Computed values

compound	symmetry	system	functional	remark	result	expt.
AuInO4Zn2	P-6m2	-	r²SCAN	-	bulk modulus 145 GPa	-
cubic perovskite BaMoO3	Pm-3m	bands: r2scan, kelvin: 600	r²SCAN+DMFT on the frontier bands at 600 K, paramagnetic	-	Eg from paramagnetic frontier-band DMFT 0.0 eV	-
Cu3GaTe4	I-42m	(112) surface	r²SCAN+rVV10	-	surface energy 0.61 J m⁻²	-
Fe2HfSe4	P-1	-	r²SCAN+rVV10	-	heat of formation -0.86 eV atom⁻¹	-
Be4Ga2Ge3SiN10	C2	(010) surface	r²SCAN	may be polar	surface energy 3.41 J m⁻²	-
CdBe2O3	R-3c	-	r²SCAN	-	net magnetization 0.00 μB per atom	-
B2CoTa2	P4/mbm	-	GGA-PBEsol	-	heat of formation -0.70 eV atom⁻¹	-
N5TaY2Zn2	Pm	-	r²SCAN	-	atomic volume 13.4 Å^3/atom	-
SrSn2O5	Cmcm	-	r²SCAN	-	net magnetization 0.00 μB per atom	-
O5Ti2Y	C2/c	-	r²SCAN+U	-	heat of formation -3.42 eV atom⁻¹	-
ordered Sc0.4Ga0.6N	Cmc2_1	-	r²SCAN	-	mass density 4.91 g/cc; decomposition energy (negative if stable) 157 meV atom⁻¹; cohesive energy per atom 5.16 eV atom⁻¹	-
BiInNbTe5	P1	-	r²SCAN+rVV10	-	atomic volume 33.2 Å^3/atom	-
Sb4Si	P2/c	-	r²SCAN+rVV10	-	net magnetization 0.00 μB per atom	-
Fe2O5Sr	Pmc2_1	-	r²SCAN+U	-	atomic volume 14.3 Å^3/atom	-
MgO3V2	I4/mmm	transition: Néel	HSE06 fit to orders	-	mean-field Néel temperature T_N from HSE06 energy mapping 607 K; Weiss temperature θ from exchange constants fitted to HSE06 spin-configuration energies -1763 K; magnon band width W_mag (HSE06 fit to spin configurations) 163 meV; spin-wave velocity vsw from exchange constants fitted to magnetic orders in HSE06 49.7 km s⁻¹	-
As2Mn2O2Sr2Zn	I4/mmm	-	r²SCAN	-	calculated band gap Eg 0.91 eV	-
MgNi4O8	R-3m	-	r²SCAN+U	-	heat of formation -1.19 eV atom⁻¹	-
Mg3Au2Al5	P-1	-	r²SCAN	-	mass density 5.45 g/cc; decomposition energy (negative if stable) 22 meV atom⁻¹; cohesive energy per atom 3.30 eV atom⁻¹; total DOS at the Fermi energy 0.25 per eV per atom	-
ordered ZnSe0.8S0.2	R3m	-	r²SCAN+rVV10	-	net magnetization 0.00 μB per atom	-
O2Si	C2/m	-	r²SCAN	-	atomic volume 11.8 Å^3/atom	O2Si (P3121): volume = 12.56 Å³/atom (diffraction)
CrB-type BNb	-	no spin	r²SCAN	-	heat of formation -0.85 eV atom⁻¹	-
Ag4NiPa	P4/nmm	-	r²SCAN	-	heat of formation -0.03 eV atom⁻¹	-
GaMoO4	I4_1md	-	r²SCAN+U	-	calculated direct band gap 2.22 eV	-
As2Cs4MnS8	P-1	-	HSE06	-	heat of formation -0.91 eV atom⁻¹	-
Co3CuNi3	Pmma	-	r²SCAN	-	mass density 9.20 g/cc; decomposition energy (negative if stable) 19 meV atom⁻¹; cohesive energy per atom 4.58 eV atom⁻¹; total DOS at the Fermi energy 0.55 per eV per atom	-
Fe2Mg2Se5	C2/m	-	r²SCAN+rVV10	-	maximum local magnetic moment 3.56 μB; μ_0M_s 0.00 T; modulus of the electron spin polarization P(EF) 0.00 %; energy of the lowest non-ferromagnetic order relative to the ferromagnetic state -379 meV per magnetic atom	-
Ba3Cu2Ga	P2_1/m	-	r²SCAN	-	heat of formation -0.14 eV atom⁻¹	-
GeO2	Fd-3m	-	DD-RSH-CAM with spin-orbit coupling	-	calculated Eg^dir − Eg (DD-RSH-CAM) 0.19 eV	-
B48LiMgMn3Si8	Pm	-	r²SCAN	-	elastic shear modulus 142 GPa; tensile modulus 334 GPa	-
CrFeP2	Pmn2_1	-	r²SCAN	-	heat of formation -0.46 eV atom⁻¹	-
NiFeVO5	C2/c	-	HSE06	-	average altermagnetic spin splitting (HSE06) 0.076 eV	-
Ir4B	Cmcm	-	r²SCAN	-	heat of formation 0.07 eV atom⁻¹	-